DFT results

At the HSE06@PBE level, SnGe4Te5 (Cm) (+2.4% biaxial strain in the (001) plane) (remark: doubtful: the step to a band edge, which was taken from another method's bands, may not hold here) shows a computed smallest direct gap of 0.845 eV.

According to MACE-MPA-0 (machine-learned potential), CuAl3 (C2/m) (-1.2% uniaxial strain along [100]) (remark: without LO-TO splitting) has a top optical phonon of 320 cm-1.

At the GGA-PBE level, TiNbAlC (No. 187) ((0001) biaxial strain, ε = +0.5%) shows a density of states within about 0.2 eV of the Fermi level of 0.348 states/eV per atom.

At the PET-OMAD-S (machine-learned potential) level, NbMoRu<sub>2</sub> (No. 123) ((100) biaxial strain, ε = -0.75%) (remark: without LO-TO splitting) shows a top optical phonon of 214 cm-1.

At the r2SCAN+D3(BJ) level, W3MoS4Te4 (Pm) (+3% uniaxial strain along [010], other dimensions held) shows a density of states within about 0.4 eV of the Fermi level of 0.267 states/eV per atom, an energy relative to the unstrained cell of 8.908 meV/atom and a uniaxial stress, positive in tension of 4.162 GPa.

At the GFN1-xTB (tight binding) level, B2NAs (P-4m2) shows a shear modulus (Hill average) of 168.1 GPa, a Young's modulus (Hill average) of 401.5 GPa, an elastic constant C11 of 479.3 GPa, an elastic constant C12 of 45.33 GPa and an elastic constant C13 of 129.2 GPa.

At the LDA level, Zn<sub>5</sub>HgS<sub>6</sub> (No. 156) shows a mean electron mass of 0.15 m_e.

At the PBE+D3(BJ) level, tetradymite-type Sb<sub>2</sub>SeTe<sub>2</sub> (No. 166) (uniaxial strain ε = +1.2% along [0001]) (remark: without LO-TO splitting) shows a top optical phonon of 181 cm-1. As measured, unstrained Sb2SeTe2 (rhombohedral tetradymite-type, R-3m) has a highest zone-centre phonon of 168 cm⁻¹ (300 K, polarised micro-Raman).

At the GFN1-xTB (tight binding) level, willemite-II Si3N4 (I-43d) (+1.2% uniaxial strain along [111]) shows a volume of 10 Å³/atom. Experiment gives unstrained Si3N4 (P63/m) a volume of 10.39 Å³/atom (150 K, diffraction).

At the LAK level, CaMgNH (No. 74) (remark: doubtful: it includes the strain energy of another functional's geometry) shows an energy relative to the I-4m2 order of -129.9 meV/atom.

According to PET-OMat-S (machine-learned potential), HfVO<sub>4</sub> (No. 14) has a lowest optical phonon at the zone centre (negative if imaginary) of -28.25 cm⁻¹.

According to rVV10, WMoTe<sub>4</sub> (No. 187) (uniaxial strain ε = +1.6% along [1-100]) has a lattice constant a of 3.638 Å, a lattice constant c of 14.19 Å, a density of 8.147 g/cm³, a mean distance to the nearest neighbour of 2.767 Å, a shortest distance from W to its first shell of neighbours of 2.769 Å and a longest distance from W to its first shell of neighbours of 2.781 Å.

At the GGA-PBE level, Zr<sub>2</sub>Nb<sub>3</sub>N<sub>5</sub> (No. 166) (at p = 20 GPa) shows a density of states within about 0.2 eV of the Fermi level of 0.395 states/eV per atom.

At the PET-OMat-S+D3(BJ) (machine-learned potential) level, As<sub>2</sub>Sb<sub>2</sub>S<sub>3</sub>Te<sub>3</sub> (No. 8) (remark: without LO-TO splitting) shows a top optical phonon of 251 cm-1.

At the LDA level, Mn3S2Se (I-4m2) (-3.6% biaxial strain in the (001) plane) (remark: not the ground state) shows a net moment of 2.5 μB/atom.

According to GGA-PBE, InGaAs2 (P3m1) has a bulk modulus of 53 GPa.

At the GGA-PBEsol level, Ru2Co3Ni3 (P-4m2) shows a density of states within about 0.2 eV of the Fermi level of 1.568 states/eV per atom, a spin polarisation near the Fermi level of -6.82 % and a largest spin moment on one atom of 1.235 μB.

According to PBE+D3(BJ), PbCdI4 (P3m1, no. 156) (ε_biax = +2.4% in the (0001) plane) has a lattice constant a of 4.475 Å, a lattice constant c of 13.67 Å, a density of 5.795 g/cm³, a mean distance to the nearest neighbour of 3.141 Å, a shortest distance from Pb to its first shell of neighbours of 3.228 Å and a longest distance from Pb to its first shell of neighbours of 3.229 Å.

At the GGA-PBE level, Cs<sub>2</sub>MoZnF<sub>6</sub> (No. 225) shows a density of states within about 0.2 eV of the Fermi level of 0.766 states/eV per atom, a spin polarisation near the Fermi level of 100 % and a largest spin moment on one atom of 1.085 μB.

At the rev-vdW-DF2 level, CuO (Cmce) shows a density of states within about 0.2 eV of the Fermi level of 0.764 states/eV per atom.

At the SevenNet-0 (machine-learned potential) level, W<sub>2</sub>CO (No. 187) shows a volume of 11 Å³/atom.

At the r2SCAN+rVV10 level, YSc<sub>4</sub>GaN<sub>6</sub> (No. 8) shows a computed smallest direct gap of 0.809 eV.

At the MS2 level, HfNbV2O8 (C2/m) (no spin) (remark: doubtful: it includes the strain energy of another functional's geometry) shows an energy relative to the ferromagnetic start of 838.1 meV per V atom.

At the PBE+D3(BJ) level, In<sub>2</sub>SbBi (No. 99) (uniaxial strain ε = +0.75% along [100]) shows a lattice constant c of 4.793 Å, a density of 8.185 g/cm³, a mean distance to the nearest neighbour of 3.053 Å, a shortest distance from Sb to its first shell of neighbours of 3.037 Å, a longest distance from Sb to its first shell of neighbours of 3.043 Å and a mean transverse strain of -0.274 %.

At the PBE+D3(BJ) level, Sb<sub>4</sub>S<sub>3</sub>Te<sub>3</sub> (No. 12) shows a lowest optical phonon at the zone centre (negative if imaginary) of -32.28 cm⁻¹.

According to LAK, a two-dimensional crystal of ZrSnS<sub>2</sub>Se<sub>2</sub> (+2% uniaxial strain along the shortest lattice vector, other dimensions fixed) (remark: doubtful) has an ionization energy of 6.5 eV.

At the GGA-PBEsol level, TiMoN<sub>2</sub> (No. 164) shows a lowest optical phonon at the zone centre (negative if imaginary) of 233.8 cm⁻¹.

At the GGA-PBE level, Ca<sub>3</sub>PbF<sub>8</sub> (No. 65) ((001) biaxial strain, ε = -1.5%) shows an energy relative to the unstrained cell of 2.788 meV/atom and a mean in-plane stress, positive in tension of -1.785 GPa.

At the RPBE level, m-Li<sub>2</sub>ZrO<sub>3</sub> ((001) biaxial strain, ε = -1%) shows a mean electron mass of 0.76 m_e.

According to MACE-MPA-0+D3(BJ) (machine-learned potential), Lu<sub>4</sub>S<sub>5</sub>O (No. 8) has a shear modulus (Hill average) of 28.80 GPa, a Young's modulus (Hill average) of 77.30 GPa, a Poisson's ratio (Hill average) of 0.342, a longitudinal speed of sound in a polycrystal of 4.061 km/s, a transverse speed of sound in a polycrystal of 1.990 km/s and an elastic Debye temperature of 245.1 K.

According to SevenNet-0 (machine-learned potential), Bi2RuFeO6 (R3) (-1% biaxial strain in the (11-20) plane) has an energy relative to the unstrained cell of 0.746 meV/atom and a mean in-plane stress, positive in tension of -0.919 GPa.

At the GGA-PBE level, HfZr<sub>2</sub>SnO<sub>8</sub> (No. 38) ((010) biaxial strain, ε = -1%) shows a volume of 11 Å³/atom.